DFT results

* B2 MnPd (Pm-3m), +1.2% equibiaxial strain in (001): r2SCAN (remark: not the ground state) volume 14.9 Å³/atom; vs measured: unstrained MnPd (Pm-3m): volume 15.63 Å³/atom (diffraction)